{"compound": "zinc blende GaP", "space_group": "F-43m", "system": "(001)-plane biaxial strain: +1.2%", "method": "PBE+D3(BJ)", "hole mass (harmonic mean over directions) [m_e]": 0.196, "energy relative to the unstrained cell [meV/atom]": 2.536, "mean in-plane stress, positive in tension [GPa]": 1.549, "experimental value": "unstrained GaP (F-43m): hole mass = 0.5 m_e (mean value)"}
{"compound": "Ga2AlSb3", "space_group": "I-4m2", "method": "PW91", "hole mass (harmonic mean over directions) [m_e]": 0.064}
{"compound": "B2NP", "space_group": "P3m1", "system": "(0001)-plane biaxial strain: +0.75%", "method": "DFT-PBEsol", "remark": "doubtful: the gap is so narrow that the bands may be inverted", "hole mass (harmonic mean over directions) [m_e]": 0.320}
{"compound": "rutile SnO2", "system": "external pressure of 8 GPa", "method": "DFT (LDA)", "hole mass (harmonic mean over directions) [m_e]": 1.345}
{"compound": "diamond (C)", "method": "DFT-PBE", "hole mass (harmonic mean over directions) [m_e]": 0.345, "experimental value": "hole mass = 1.1 m_e (diamond, single crystal, effective mass from Hall data, natural p-type, Hall measurements)"}
{"compound": "ZnSiN2", "space_group": "R-3m", "system": "+0.8% biaxial strain in the (0001) plane", "method": "DFT-PBEsol", "hole mass (harmonic mean over directions) [m_e]": 0.671, "shear modulus (Hill average) [GPa]": 122.2, "Young's modulus (Hill average) [GPa]": 313.3, "elastic constant C11 [GPa]": 515.1, "elastic constant C12 [GPa]": 125.4}
{"compound": "AlInN2", "space_group": "R-3m", "method": "DFT-PBE", "remark": "doubtful", "hole mass (harmonic mean over directions) [m_e]": 0.710}
{"compound": "Cs2SeCl6", "space_group": "Fm-3m", "method": "DFT (LDA)", "hole mass (harmonic mean over directions) [m_e]": 2.259}
{"compound": "cubic CsSrCl3", "space_group": "Pm-3m", "method": "DFT-PBEsol", "remark": "doubtful", "hole mass (harmonic mean over directions) [m_e]": 2.025}
{"compound": "wurtzite BP", "space_group": "P63mc", "system": "external pressure of 4 GPa", "method": "DFT-r2SCAN", "hole mass (harmonic mean over directions) [m_e]": 0.344}
{"compound": "defect chalcopyrite CdAl2S4", "space_group": "I-4", "method": "PW91", "remark": "doubtful", "hole mass (harmonic mean over directions) [m_e]": 2.070}
{"compound": "rock salt NaI", "system": "external pressure of 0.5 GPa", "method": "DFT-PBE", "hole mass (harmonic mean over directions) [m_e]": 0.785}
{"compound": "RbBiS2", "space_group": "R-3m", "method": "DFT (LDA)", "hole mass (harmonic mean over directions) [m_e]": 0.753}
{"compound": "cubic Li3Sb", "system": "under uniaxial strain of -1.6% in the [110] direction", "method": "GLLB-SC", "hole mass (harmonic mean over directions) [m_e]": 0.321}
{"compound": "ScAlN2", "space_group": "P4/mmm", "system": "+3.6% uniaxial strain along [110]", "method": "DFT-PBE", "hole mass (harmonic mean over directions) [m_e]": 0.304, "energy relative to the unstrained cell [meV/atom]": 11.30, "uniaxial stress, positive in tension [GPa]": 9.483}
{"compound": "NaO3Br", "space_group": "R3m", "method": "LAK", "hole mass (harmonic mean over directions) [m_e]": 0.979}
{"compound": "K2HF", "space_group": "P4/mmm", "method": "DFT-PBEsol", "hole mass (harmonic mean over directions) [m_e]": 1.146, "shear modulus (Hill average) [GPa]": 14.89, "Young's modulus (Hill average) [GPa]": 36.91, "highest zone-centre vibration of the computed cell [cm⁻¹]": 675.3, "energy of mixing from KF and KH in the Fm-3m structure [meV/atom]": 7.148, "Poisson's ratio (Hill average)": 0.239}
{"compound": "CuAu-ordered InGaP2", "system": "(001)-plane biaxial strain: -1%", "method": "DFT-PBEsol", "hole mass (harmonic mean over directions) [m_e]": 0.162, "shear modulus (Hill average) [GPa]": 40.28, "Young's modulus (Hill average) [GPa]": 103.1, "elastic constant C11 [GPa]": 139.7, "elastic constant C12 [GPa]": 33.24}
{"compound": "CsAu", "space_group": "Pm-3m", "method": "TASK", "hole mass (harmonic mean over directions) [m_e]": 0.248}
{"compound": "MgCdHgS3", "space_group": "P3m1", "method": "DFT-PBEsol", "hole mass (harmonic mean over directions) [m_e]": 0.254, "shear modulus (Hill average) [GPa]": 16.94, "Young's modulus (Hill average) [GPa]": 46.42, "elastic constant C11 [GPa]": 89.37, "elastic constant C12 [GPa]": 49.27}
{"compound": "Sr4Se3S", "space_group": "Pm-3m", "method": "DFT-PBE", "hole mass (harmonic mean over directions) [m_e]": 0.418}
{"compound": "cubic perovskite CsCaF3", "method": "revPBE", "remark": "doubtful", "hole mass (harmonic mean over directions) [m_e]": 4.030}
{"compound": "wurtzite ZnO", "space_group": "P63mc", "system": "(0001) plane strained biaxially by +3.6%, remaining dimensions unchanged", "method": "DFT (LDA)", "hole mass (harmonic mean over directions) [m_e]": 0.389, "energy relative to the unstrained cell [meV/atom]": 29.79, "mean in-plane stress, positive in tension [GPa]": 11.22, "experimental value": "unstrained ZnO (wurtzite, P63mc): hole mass = 0.59 m_e"}
{"compound": "B1 LiCl", "method": "DFT-PBE", "remark": "doubtful", "hole mass (harmonic mean over directions) [m_e]": 1.179}
{"compound": "HfSiC2", "space_group": "R3m", "system": "-2.4% biaxial strain in the (0001) plane", "method": "SCAN", "remark": "doubtful", "hole mass (harmonic mean over directions) [m_e]": 1.103}
{"compound": "rock salt PbSe", "system": "under uniaxial strain of +3% in the [001] direction", "method": "SCAN", "hole mass (harmonic mean over directions) [m_e]": 0.132, "energy relative to the unstrained cell [meV/atom]": 9.481, "uniaxial stress, positive in tension [GPa]": 3.260, "experimental value": "unstrained PbSe (Fm-3m): hole mass = 0.34 m_e (300 K)"}
{"compound": "B3 AlSb", "system": "under uniaxial strain of +2.25% in the [111] direction", "method": "DFT-PBEsol", "hole mass (harmonic mean over directions) [m_e]": 0.168, "shear modulus (Hill average) [GPa]": 29.03, "Young's modulus (Hill average) [GPa]": 73.11, "energy relative to the unstrained cell [meV/atom]": 4.200, "uniaxial stress, positive in tension [GPa]": 2.026, "experimental value": "unstrained AlSb (F-43m): hole mass = 0.4 m_e (mean value), shear modulus = 33 GPa (polycrystal, 298 K), Young's modulus = 83 GPa (polycrystal, 298 K)"}
{"compound": "antiperovskite K3OI", "system": "external pressure of 6 GPa", "method": "DFT-PBEsol", "hole mass (harmonic mean over directions) [m_e]": 1.060}
{"compound": "BN", "space_group": "F-43m", "system": "(110)-plane biaxial strain: +2%", "method": "PBE+D3", "hole mass (harmonic mean over directions) [m_e]": 0.541, "energy relative to the unstrained cell [meV/atom]": 13.98, "mean in-plane stress, positive in tension [GPa]": 18.71}
{"compound": "NbFeAs", "space_group": "F-43m", "method": "DFT (LDA)", "hole mass (harmonic mean over directions) [m_e]": 0.879, "shear modulus (Hill average) [GPa]": 107.1, "Young's modulus (Hill average) [GPa]": 276.2, "elastic constant C11 [GPa]": 372.5, "elastic constant C12 [GPa]": 141.6}
{"compound": "ScInN2", "space_group": "R3m", "method": "vdW-DF-cx", "hole mass (harmonic mean over directions) [m_e]": 0.903}
{"compound": "half-Heusler TiCoSb", "system": "(001)-plane biaxial strain: -1.2%", "method": "GLLB-SC", "hole mass (harmonic mean over directions) [m_e]": 0.731, "experimental value": "unstrained TiCoSb (half-Heusler C1b, F-43m): hole mass = 1.9 m_e (single crystal, heavy holes, ARPES)"}